DFT results

r2SCAN+rVV10 run on CdSiN2 [R3m], lattice parameters set to ZnSiN2 values finished: computed band gap = 0.57 eV
GGA-PBEsol run on CsNaTe [P4/nmm] finished: static permittivity = 8.7
LDA run on SnGeSi [P3m1] finished: density of states within about 0.2 eV of the Fermi level = 0.033 states/eV per atom
PBEsol+D3(BJ) run on zinc-blende magnesium selenide finished: bulk modulus = 51 GPa; vs experiment: MgSe (Fm-3m): bulk modulus = 62.8 GPa (powder, energy-dispersive X-ray diffraction under pressure)
RPBE run on WC-type molybdenum mononitride finished: energy of formation = -0.16 eV/atom; vs experiment: MoN (phase not stated): formation enthalpy = -17 kcal/mol
GGA-PBEsol run on Ag2Ga2TeSe3 [Fmm2] finished: density = 5.837 g/cm³, mean distance to the nearest neighbour = 2.505 Å, lattice constant a = 7.999 Å, lattice constant b = 8.208 Å, lattice constant c = 12.47 Å, mean distance from the Ga site to its 4 nearest neighbours = 2.497 Å
revPBE run on Pb3CdS4 [Pmmm], (001) plane strained biaxially by -1% finished: volume = 25.9 Å³/atom
SevenNet-0 (machine-learned potential) run on Ga2ScAlO6 [R3], R3 ordering, 12% unlike pairs finished: energy relative to the R3 order with 75% unlike pairs = 2.335 meV/atom